Calculated properties

Formula  Symmetry  System  Functional  Result  experimental value
orthorhombic manganese diphosphide  Pnnm  double counting: fixed, kelvin: 600  PBEsol+DMFT at 600 K with a fixed double counting, paramagnetic  PM-state E_gap (DMFT) 0.0 eV; DMFT mass renormalization 2.4; Sommerfeld coefficient γ per formula unit from DMFT 21.1 mJ/(mol K²); largest persistent on-site moment along one axis in the paramagnetic DMFT solution 1.1 μ_B; largest equal-time local moment ⟨m_z²⟩^(1/2) from dynamical mean-field theory (DMFT) 2.09 μ_B  -
ZrFeIr4  I4/mmm  double counting: fixed, kelvin: 600  PBEsol+DMFT at 600 K with a fixed double counting, paramagnetic  PM-state E_gap (DMFT) 0.0 eV; DMFT mass renormalization 2.8; Sommerfeld coefficient γ per formula unit from DMFT 39.3 mJ/(mol K²); largest persistent on-site moment along one axis in the paramagnetic DMFT solution 2.0 μ_B; largest equal-time local moment ⟨m_z²⟩^(1/2) from dynamical mean-field theory (DMFT) 2.48 μ_B  -
tetragonal LiTi4MnBi2  I4/mcm  double counting: fixed, kelvin: 600  PBEsol+DMFT at 600 K with a fixed double counting, paramagnetic  PM-state E_gap (DMFT) 0.0 eV; DMFT mass renormalization 1.5; Sommerfeld coefficient γ per formula unit from DMFT 30.4 mJ/(mol K²); largest persistent on-site moment along one axis in the paramagnetic DMFT solution 0.7 μ_B; largest equal-time local moment ⟨m_z²⟩^(1/2) from dynamical mean-field theory (DMFT) 2.14 μ_B  -
Mn3Pd2F10  P42/mnm  double counting: following, kelvin: 600  PBEsol+DMFT at 600 K, paramagnetic  PM-state E_gap (DMFT) 5.2 eV; largest persistent on-site moment along one axis in the paramagnetic DMFT solution 4.9 μ_B; largest equal-time local moment ⟨m_z²⟩^(1/2) from dynamical mean-field theory (DMFT) 4.92 μ_B  -
tetragonal Li9Mn2P4Cl  I4/m  double counting: following, kelvin: 600  PBEsol+DMFT at 600 K, paramagnetic  PM-state E_gap (DMFT) 1.7 eV; largest persistent on-site moment along one axis in the paramagnetic DMFT solution 4.6 μ_B; largest equal-time local moment ⟨m_z²⟩^(1/2) from dynamical mean-field theory (DMFT) 4.68 μ_B  -
rhombohedral MgMn3CoNi3  R-3m  double counting: fixed, kelvin: 600  PBEsol+DMFT at 600 K with a fixed double counting, paramagnetic  PM-state E_gap (DMFT) 0.0 eV; largest persistent on-site moment along one axis in the paramagnetic DMFT solution 3.5 μ_B; largest equal-time local moment ⟨m_z²⟩^(1/2) from dynamical mean-field theory (DMFT) 3.69 μ_B  -
TiNi4P2  P42/mnm  double counting: fixed, kelvin: 600  PBEsol+DMFT at 600 K with a fixed double counting, paramagnetic  PM-state E_gap (DMFT) 0.0 eV; DMFT mass renormalization 1.3; Sommerfeld coefficient γ per formula unit from DMFT 23.6 mJ/(mol K²); largest persistent on-site moment along one axis in the paramagnetic DMFT solution 0.2 μ_B; largest equal-time local moment ⟨m_z²⟩^(1/2) from dynamical mean-field theory (DMFT) 1.64 μ_B  -
SrMnO3  Pm-3m  double counting: following, kelvin: 600  PBEsol+DMFT at 600 K with no U on the anions, paramagnetic  PM-state E_gap (DMFT) 0.5 eV; largest persistent on-site moment along one axis in the paramagnetic DMFT solution 2.7 μ_B; largest equal-time local moment ⟨m_z²⟩^(1/2) from dynamical mean-field theory (DMFT) 2.94 μ_B  SrMnO3 (4H hexagonal perovskite, P63/mmc): band gap = 2.5 eV (film, UV-Vis transmission)